Calculations on ReMnGe3 in P-4c2 with DFT-r2SCAN yield a net spin moment of 0.40 μB/atom.

In experiments on ThO2 (face-centred cubic, Fm-3m), the density is 10 g/cm³. In experiments on ThO2 (fluorite (cubic), Fm-3m), the band gap is 5.4 eV (single crystal, spectroscopic ellipsometry). With DFT-HSE06, we obtain for ThO2 in P4/nmm a computed min. direct gap of 3.69 eV, a crystal density of 10.60 g/cm³ and a formation energy ΔEcp relative to the most competing phases of 234 meV per atom.

With DFT-r2SCAN, we obtain for LuMnPt in P-62m a net spin moment of 0.00 μB/atom.

With r2SCAN+rVV10, we obtain for CrSCl in Pbcm an average volume per atom of 19.2 Å³/atom.

With r2SCAN+rVV10, we obtain for Mn2Rh3TiTe3 in Imm2 an E_f of -0.61 eV atom⁻¹.

With DFT-r2SCAN, we obtain for Sr2Mn2CmO7 in I4/mmm a computed Eg of 0.00 eV.

In the lab, ZnGeP2 (chalcopyrite, I-42d) shows a band gap of 2.2 eV (298 K). With DFT-HSE06, we obtain for ZnGeP2 in Pmc21 a computed Eg of 1.05 eV.

Calculations on Sr2AgSb in Fm-3m with r2SCAN+rVV10 yield an average volume per atom of 30.6 Å³/atom.

With DFT-r2SCAN, we obtain for KCuPdO2 in Imma an average volume per atom of 16.8 Å³/atom.

Calculations on CaCr2O4 in P21/m (double counting: following, kelvin: 600) with PBEsol+DMFT at 600 K yield a magnetic-ion character at the poorer band edge in DMFT, set to 0 if gapless or if a wide band determines the gap of 80 % and a DMFT lasting moment m averaged over the Cr sites of 2.9 Bohr magnetons.

Calculations on Cs2TlCuF6 in Fm-3m with r2SCAN+rVV10 yield an E_f of -2.42 eV atom⁻¹.

With DFT-r2SCAN, we obtain for Ba2BiAcO6 in C2/m an average volume per atom of 17.7 Å³/atom.

With DFT-r2SCAN, we obtain for WReB2 in Amm2 a crystal density of 16.00 g/cm³, an E_coh of 7.19 eV atom⁻¹ and a D(EF) of 0.39 per eV per atom.

When CsH (Fm-3m) is measured, the formation enthalpy is -54.18 kJ/mol, or -0.2808 eV/atom (298 K). Calculations on CsH in Pm-3m with r2SCAN+rVV10 yield an E_f of 0.06 eV atom⁻¹.

Experimentally, Sr(N3)2 (Fddd) has a density of 2.73 g/cm³. Calculations on Sr(N3)2 in Fddd with DFT-r2SCAN yield a crystal density of 2.73 g/cm³, a formation energy ΔEcp relative to the most competing phases of 37 meV per atom and an E_coh of 4.59 eV atom⁻¹.

When CrBr2 (C2/m) is measured, the density is 4.356 g/cm³ and the cohesive energy is 3.18 eV per atom (heats of formation). With DFT-r2SCAN, we obtain for CrBr2 in C2/m a crystal density of 4.13 g/cm³, a formation energy ΔEcp relative to the most competing phases of -45 meV per atom and an E_coh of 3.06 eV atom⁻¹.

Calculations on Co5Be2P in I4/mmm with DFT-r2SCAN yield a computed Eg of 0.00 eV.

With TASK, we obtain for MgCdTe2 in R3m a computed TASK band gap indirectness (E_dir − Eg) of 0.00 eV.

Calculations on hexagonal Ni3N with DFT-r2SCAN yield a B0 of 222 GPa.

With r2SCAN+rVV10, we obtain for (PHF2)(HPOF2) in P-1 an E_f of -1.79 eV atom⁻¹.

Calculations on RbFePdF6 in P42/mmc with r2SCAN+U yield an E_f of -2.33 eV atom⁻¹.

Calculations on ZrCo2Al5 in I4/mmm with DFT-r2SCAN yield an E_f of -0.52 eV atom⁻¹.

Calculations on YHf2O5F in Pc with DFT-r2SCAN yield an average volume per atom of 11.8 Å³/atom.

Calculations on CuCd2O3 in Immm with DFT-r2SCAN yield an average volume per atom of 12.0 Å³/atom.